Simulation summary

We ran WC on Zn3MnO4 (Pmmm) and found that its net magnetic moment μ is 0.0 μB/atom.

We ran PET-MAD-S 1.6 (machine-learned potential) on GaAl2B2As5 (R3m) and found that its C44 is 51.25 GPa, its Poisson's ratio (Hill) is 0.226, its estimated Vickers hardness (empirical correlation) is 8.653 GPa, its longitudinal wave velocity of the polycrystalline aggregate is 5.983 km/s, its shear sound speed (polycrystalline) is 3.559 km/s and its Debye temperature Θ_D from the average sound velocity is 439.0 K.

When Ti4IrRh3As4 (P-43m) is calculated with rSCAN (remark: doubtful: it includes the strain energy of another functional's geometry), the formation energy from the elements is -1.0 eV per atom.

When SnSi6CGe6 (Cm) is calculated with DFT-r2SCAN, the unit-cell parameter a is 16.72 Å, the cell parameter along the b axis is 3.848 Å, the lattice parameter c is 9.474 Å, the mass per unit volume is 4.320 g/cm3, the mean nearest-neighbor separation is 2.282 Å and the lattice parameter β (conventional cell) is 112.0 degrees.

We ran DFT-PBEsol on Cu2ScInS4 (P222_1) and found that its formation energy from the elements is -0.8 eV per atom.

We ran DFT-r2SCAN on ordered Cd0.5Hg0.5S (R3m) (+1.5% equibiaxial strain in (10-10), other strain components zero) and found that its theoretical min. direct gap is 0.435 eV.

We ran MACE-MPA-0 (machine-learned potential) on Ag3Cd2SbO6 (C2/m) and found that its formation energy from the elements is -1.0 eV per atom.

When ordered Cd0.5Zn0.5S0.75Se0.25 (R3m) is calculated with DFT-PBEsol, the average volume per atom is 23 Å^3/atom.

When Mg2ZrPbO6 (R3) (under biaxial strain of +2% in the (0001) plane) is calculated with DFT-PBEsol, the average volume per atom is 12 Å^3/atom.

We ran SevenNet-0 (machine-learned potential) on Al5P2BiSb2 (R3m) and found that its formation energy from the elements is -0.2 eV per atom.

When ZrTiSnS6 (R-3) (R-3 order with 0% unlike pairs) is calculated with DFT (LDA) (remark: doubtful: it includes the strain energy of another functional's geometry), the formation energy from the elements is -1.3 eV per atom.

We ran DFT-PBEsol on MnNi5In4 (P4/mmm) and found that its average volume per atom is 14 Å^3/atom.

We ran PBE0@PBE on Ba2TlPCl2 (P-6m2) (-0.75% uniaxial deformation along [1-100]) and found that its theoretical band gap is 2.0 eV.

We ran PET-OMat-S (machine-learned potential) on HfCo2Ga (Pm-3m) and found that its compression modulus is 149 GPa.

We ran SCAN+rVV10 on Ru5Pt2Ni (R-3m) and found that its net magnetic moment μ is 0.5 μB/atom.

When Ca3SnF2 (Cmcm) is calculated with DFT-HSE06, the longest center-to-vertex distance in the Sn coordination polyhedron is 3.493 Å.

In experiments on unstrained MgGeO3 (Pbca), the optical gap is 5.68 eV (polycrystal, 295 K, diffuse reflectance). We ran DFT-PBEsol on post-perovskite MgGeO3 (under biaxial strain of +1% in the (001) plane) and found that its theoretical min. direct gap is 2.550 eV.

When TaCo (Pnma) is calculated with DFT-r2SCAN, the average volume per atom is 14 Å^3/atom.

When Nb10Pb7 (P-31m) is calculated with optB86b-vdW (remark: doubtful: it includes the strain energy of another functional's geometry), the formation energy from the elements is 0.3 eV per atom.

When cubic perovskite NaNbO3 (under 8 GPa pressure) is calculated with WC, the lowest zone-centre optic mode frequency (negative when imaginary) is -147.5 cm-1.

When Ti3S3Se2Te (P3m1) is calculated with rev-vdW-DF2, the average volume per atom is 21 Å^3/atom.

When Al2Hf2O7 (C2/m) is calculated with DFT-PBEsol, the CBM effective mass is 0.51 m₀.

When Tl2GeI4 (I4/mmm) is calculated with DFT-r2SCAN, the formation energy from the elements is -0.6 eV per atom.

When PbCd2SeTe2 (P3m1) is calculated with DFT-PBEsol, the average volume per atom is 35 Å^3/atom.

We ran AM05 on Zr2TiGe (Cmcm) and found that its average DOS within approximately ±0.2 eV of the Fermi level is 0.858 states/eV per atom.

We ran PBEsol+D3(BJ) on BaLaPSe (R3m) (keeping the SrLaPSe lattice) and found that its CBM effective mass is 0.30 m₀.

When Ta6AgAu (P4/mmm) is calculated with DFT-r2SCAN, the average DOS within approximately ±0.4 eV of the Fermi level is 0.858 states/eV per atom.

When Ti3MoAl2 (P-3m1) (+1.5% uniaxial deformation along [0001]) is calculated with MS-B86bl (remark: doubtful: the average over energy may be far from the value at the Fermi level itself, and can even change the other way), the average DOS within approximately ±0.2 eV of the Fermi level is 0.419 states/eV per atom.

We ran DFT-PBEsol on HfTa2W8 (C2/m) (+1.5% uniaxial strain along [001]) and found that its average DOS within approximately ±0.4 eV of the Fermi level is 0.509 states/eV per atom, its strain-induced change in total energy is 3.083 meV per atom and its uniaxial stress (tension positive) is 4.130 GPa.

When La3In4Ge2 (C2/m) is calculated with SCAN+rVV10, the average DOS within approximately ±0.2 eV of the Fermi level is 0.360 states/eV per atom.

When OsRuRh8 (P2/m) is calculated with OFR2, the average DOS within approximately ±0.2 eV of the Fermi level is 1.176 states/eV per atom.

When Ru2AgNiAl4 (P4mm) is calculated with PET-OMat-S (machine-learned potential), the C44 is 82.19 GPa, the Poisson's ratio (Hill) is 0.299, the longitudinal wave velocity of the polycrystalline aggregate is 5.663 km/s, the shear sound speed (polycrystalline) is 3.031 km/s and the Debye temperature Θ_D from the average sound velocity is 418.5 K.